Formula  Symmetry  Theory  Remark  Result  experiment
CoNiB2  P21/m  PET-OMat-S (machine-learned potential)  -  Hill shear modulus 122.2 GPa; VRH Young's modulus 319.0 GPa; isotropic Poisson ratio (VRH) 0.306; longitudinal wave speed cL in a polycrystal 7.730 km s⁻¹; polycrystalline shear wave velocity 4.089 km s⁻¹; Debye temperature from elastic constants 682.9 K  -
Al4TaNb3O16  Immm  MACE-MPA-0 (machine-learned potential)  -  Hill shear modulus 102.8 GPa; VRH Young's modulus 262.9 GPa; maximum zone-centre phonon frequency ω_max of the modelled cell 788.5 cm-1; mixing enthalpy with respect to Cmmm AlNbO₄ and Cmmm AlTaO₄ -0.214 meV atom⁻¹; isotropic Poisson ratio (VRH) 0.279; longitudinal wave speed cL in a polycrystal 7.926 km s⁻¹  -
Cd1 Ir1 La1  P-62m, No. 189  PET-OMat-S (machine-learned potential)  -  Hill shear modulus 29.08 GPa; VRH Young's modulus 78.66 GPa; elastic tensor component C11 116.3 GPa; elastic tensor component C12 71.51 GPa; elastic tensor component C13 73.30 GPa; elastic tensor component C33 131.8 GPa  -
tavorite-type FeSO₄F  C2/c, No. 15  PBEsol  not the ground state  Hill shear modulus 37.37 GPa; VRH Young's modulus 90.71 GPa; maximum local spin moment 3.837 Bohr magnetons; isotropic Poisson ratio (VRH) 0.214; longitudinal wave speed cL in a polycrystal 5.525 km s⁻¹; polycrystalline shear wave velocity 3.333 km s⁻¹  ordered moment 4.32 μB (for Fe, at 2 K, by neutron diffraction)
In1 N3 Sc1 Y1  P2/m, No. 10  PBEsol  -  Hill shear modulus 108.4 GPa; VRH Young's modulus 271.9 GPa; isotropic Poisson ratio (VRH) 0.254; longitudinal wave speed cL in a polycrystal 7.208 km s⁻¹; polycrystalline shear wave velocity 4.138 km s⁻¹; Debye temperature from elastic constants 586.4 K  -
Al1 Ga1 In2 S5 Se1  P1, No. 1  PET-OMat-S (machine-learned potential)  -  Hill shear modulus 25.27 GPa; VRH Young's modulus 68.03 GPa; maximum zone-centre phonon frequency ω_max of the modelled cell 338.9 cm-1; mixing enthalpy with respect to R3 In₂GaAlSe₆ and R3 In₂GaAlS₆ 6.081 meV atom⁻¹; isotropic Poisson ratio (VRH) 0.346; longitudinal wave speed cL in a polycrystal 4.904 km s⁻¹  -
Ge2Si3C3Sn2  P3m1  PET-MAD-S 1.6 (machine-learned potential)  -  Hill shear modulus 64.92 GPa; VRH Young's modulus 163.8 GPa; elastic tensor component C11 201.6 GPa; elastic tensor component C12 68.20 GPa; elastic tensor component C13 60.11 GPa; elastic tensor component C33 253.4 GPa  -
Al1 Ga6 In1 Sb8  F-43m, No. 216  PET-OMAD-S+D3(BJ) (machine-learned potential)  -  Hill shear modulus 25.79 GPa; VRH Young's modulus 66.56 GPa; maximum zone-centre phonon frequency ω_max of the modelled cell 317.1 cm-1  -
Ge3 N8 Si3  C2, No. 5  SevenNet-0 (machine-learned potential)  -  Hill shear modulus 114.2 GPa; VRH Young's modulus 292.2 GPa; maximum zone-centre phonon frequency ω_max of the modelled cell 894.8 cm-1; mixing enthalpy with respect to I-43d Si₃N₄ and I-43d Ge₃N₄ 4.423 meV atom⁻¹; isotropic Poisson ratio (VRH) 0.279; empirical Vickers hardness estimate 17.25 GPa  -
TaVP2  C2  PET-OMat-S (machine-learned potential)  -  Hill shear modulus 102.2 GPa; VRH Young's modulus 256.9 GPa; isotropic Poisson ratio (VRH) 0.257  -
Mg3ZnO4  P-43m  PBE  -  Hill shear modulus 45.98 GPa; VRH Young's modulus 122.2 GPa; mixing enthalpy with respect to F-43m ZnO and F-43m MgO -10.59 meV atom⁻¹  -
Cs1 I6 Rb1 Sn1  F-43m, No. 216  PBEsol  doubtful  Hill shear modulus 3.12 GPa; VRH Young's modulus 8.61 GPa; isotropic Poisson ratio (VRH) 0.380  -
Al4 Co3 Ni1  Im-3m, No. 229  MEAM (force field)  -  Hill shear modulus 63.29 GPa; VRH Young's modulus 168.4 GPa; mixing enthalpy with respect to Pm-3m CoAl and Pm-3m NiAl 57.18 meV atom⁻¹; isotropic Poisson ratio (VRH) 0.331; longitudinal wave speed cL in a polycrystal 6.418 km s⁻¹; polycrystalline shear wave velocity 3.227 km s⁻¹  -
HfPbSi4N8  P1  GFN1-xTB (tight binding)  -  Hill shear modulus 49.06 GPa; VRH Young's modulus 132.8 GPa; maximum zone-centre phonon frequency ω_max of the modelled cell 892.9 cm-1  -
Co4 Sb4 Ti1 Zr3  P-43m, No. 215  PET-OMat-S (machine-learned potential)  -  Hill shear modulus 77.72 GPa; VRH Young's modulus 195.3 GPa; maximum zone-centre phonon frequency ω_max of the modelled cell 259.1 cm-1; mixing enthalpy with respect to F-43m TiCoSb and F-43m ZrCoSb 10.83 meV atom⁻¹; isotropic Poisson ratio (VRH) 0.256; longitudinal wave speed cL in a polycrystal 5.506 km s⁻¹  -
Ni2 P1 S2 Sb1  P2₁, No. 4  SevenNet-l3i5 (machine-learned potential)  -  Hill shear modulus 30.76 GPa; VRH Young's modulus 82.13 GPa; maximum zone-centre phonon frequency ω_max of the modelled cell 425.1 cm-1  -
As1 Ga5 P3 Sb1  P1, No. 1  PET-OMat-S+D3(BJ) (machine-learned potential)  -  Hill shear modulus 43.31 GPa; VRH Young's modulus 107.7 GPa; maximum zone-centre phonon frequency ω_max of the modelled cell 369.1 cm-1; mixing enthalpy with respect to I-4 Ga₅P₄As and I-4 Ga₅Sb₄As 19.91 meV atom⁻¹; isotropic Poisson ratio (VRH) 0.244; empirical Vickers hardness estimate 6.540 GPa  -
Se1 Te1 Zn2  P-4m2, No. 115  PBEsol  -  Hill shear modulus 25.64 GPa; VRH Young's modulus 66.91 GPa; elastic tensor component C11 98.56 GPa; elastic tensor component C12 27.55 GPa; elastic tensor component C13 45.99 GPa; elastic tensor component C33 78.35 GPa  -
Sc2In2AlGaN6  Pm  MACE-MPA-0+D3(BJ) (machine-learned potential)  -  Hill shear modulus 114.4 GPa; VRH Young's modulus 291.3 GPa; maximum zone-centre phonon frequency ω_max of the modelled cell 615.8 cm-1; mixing enthalpy with respect to P21/m ScInGaN₃ and P21/m ScInAlN₃ -0.534 meV atom⁻¹; isotropic Poisson ratio (VRH) 0.273; longitudinal wave speed cL in a polycrystal 7.593 km s⁻¹  -
Fe4Ni  C2/m  MACE-MPA-0 (machine-learned potential)  -  Hill shear modulus 75.93 GPa; VRH Young's modulus 200.0 GPa  -
Cu12AlZnBi2  P-6m2  SevenNet-l3i5 (machine-learned potential)  -  Hill shear modulus 18.93 GPa; VRH Young's modulus 53.08 GPa; elastic tensor component C11 97.36 GPa; elastic tensor component C12 75.30 GPa; elastic tensor component C13 87.81 GPa; elastic tensor component C33 154.7 GPa  -
C3 Mo1 Nb1 W1  Amm2, No. 38  PET-OMat-S (machine-learned potential)  -  Hill shear modulus 203.3 GPa; VRH Young's modulus 505.9 GPa; isotropic Poisson ratio (VRH) 0.244; longitudinal wave speed cL in a polycrystal 7.602 km s⁻¹; polycrystalline shear wave velocity 4.423 km s⁻¹; Debye temperature from elastic constants 659.2 K  -
Fe6 Ge1 Si5 Zr1  P-6m2, No. 187  MACE-MPA-0 (machine-learned potential)  not the ground state  Hill shear modulus 101.5 GPa; VRH Young's modulus 252.3 GPa; maximum zone-centre phonon frequency ω_max of the modelled cell 414.8 cm-1; mixing enthalpy with respect to P6/mmm ZrFe₆Ge₆ and P6/mmm ZrFe₆Si₆ -0.161 meV atom⁻¹; isotropic Poisson ratio (VRH) 0.243; longitudinal wave speed cL in a polycrystal 6.777 km s⁻¹  -
Al1 Ga2 Li3 O1 S5  Cm, No. 8  SevenNet-0 (machine-learned potential)  -  Hill shear modulus 27.80 GPa; VRH Young's modulus 71.30 GPa; maximum zone-centre phonon frequency ω_max of the modelled cell 475.1 cm-1; mixing enthalpy with respect to C2/m Li₃Ga₂AlO₆ and C2/m Li₃Ga₂AlS₆ 51.93 meV atom⁻¹; isotropic Poisson ratio (VRH) 0.282; longitudinal wave speed cL in a polycrystal 5.376 km s⁻¹  -